Simulation summary

The point defect S(O) in FrYO2 (space group P6_3/mmc) (substituted fraction x = 1/16) was studied in PBEsol, where its energy of substitution equals 2.07 eV.

A (100) slab of ZrNiSi (space group Imm2) (5.9-Å-thick slab) was studied in MS1, where its near-Fermi-level density of states (DOS, window half-width ≈ 0.2 eV) equals 0.724 states/eV per atom.

The (100) surface of V7Si (space group I4/mmm) (6.3 Å film) was studied in HSE06 (remark: doubtful: it includes the strain energy of another functional's geometry), where its surface formation energy equals 2.78 J m⁻².

Within r2SCAN, a (001) thin film of Mn4GeS8 (~14 Å thick, indexed on the ordered crystal's axes, outermost S replaced by Se) is found to have a magnetic moment per atom of 0.41 Bohr magnetons per atom.

The point defect Ti(Ag) in chalcopyrite silver aluminium telluride (substituted fraction x = 1/8) was studied in DD-r²SCANH (remark: doubtful: the moment doesn't fit the electron count, so bands are partly filled on this k-mesh), where its calculated maximum gap around the Fermi energy equals 1.584 eV, its calculated ε(lowest unoccupied) − ε(highest occupied) equals 0.000 eV, its total spin magnetic moment of the cell equals 2.75 μB and its maximum atom-resolved spin moment equals 1.875 μB. In the lab, undoped AgAlTe2 (I-42d) shows a band gap of 2.27 eV (300 K, room-temperature measurement quoted from Tell et al.).

The point defect In(Ca) (site 1 of 2) in NaCa2AgBr6 (space group R3) (substituted fraction x = 1/6) was studied in vdW-DF-C09 (remark: doubtful: it includes the strain energy of another functional's geometry), where its energy of substitution equals 4.60 eV.

TaNb2MoGe8 (space group Pm) was studied in r2SCAN, where its unit cell dimension a equals 6.461 Å, its b equals 3.479 Å and its c equals 8.878 Å.

Within vdW-DF2, LaAu10Ag2 (space group P-1) is found to have a near-Fermi-level density of states (DOS, window half-width ≈ 0.4 eV) of 0.301 states/eV per atom.

Within r²SCAN+D3(BJ)-ATM+SOC, the point defect As(Bi) in BiInS3 (space group Pnma) (substituted fraction x = 1/8) (remark: doubtful: it includes the strain energy of another functional's geometry) is found to have an energy of substitution of 0.57 eV.

A (001) slab of CaRuGa2 (space group Pnma) (8.8-Å-thick slab) was studied in HSE06, where its calculated band-gap energy equals 0.00 eV.

Within MACE-MPA-0 (machine-learned potential), Cs2N3Br (space group P4/mbm) is found to have a lowest zone-centre optic mode frequency (negative when imaginary) of -35.94 cm^-1.

Within LDA, a (010) slab of CdZn3S2Se2 (space group Cm) (9.9-Å-thick slab) is found to have a conduction band minimum below the vacuum level of 4.03 eV.

As substituting for Te (site 3 of 3) in a sheet of HfZr2Se3Te3 (1 in 9) was studied in HSE06 (remark: doubtful), where its work function Φ equals 5.60 eV.

Within DD-RSH-CAM, the point defect S(Se) (next to 3 Cd and 1 Zn) in Cd3ZnSe2Te2 (space group Pm) (substituted fraction x = 1/8) is found to have a calculated maximum gap around the Fermi energy of 1.692 eV and a calculated ε(lowest unoccupied) − ε(highest occupied) of 1.692 eV.

ScBiTe3 (space group R3m) was studied in r2SCAN, where its CBM effective mass equals 1.17 m_0.

Within SevenNet-0 (machine-learned potential), In3Ga5N4As4 (space group P3m1) is found to have a bulk elastic modulus of 56 GPa.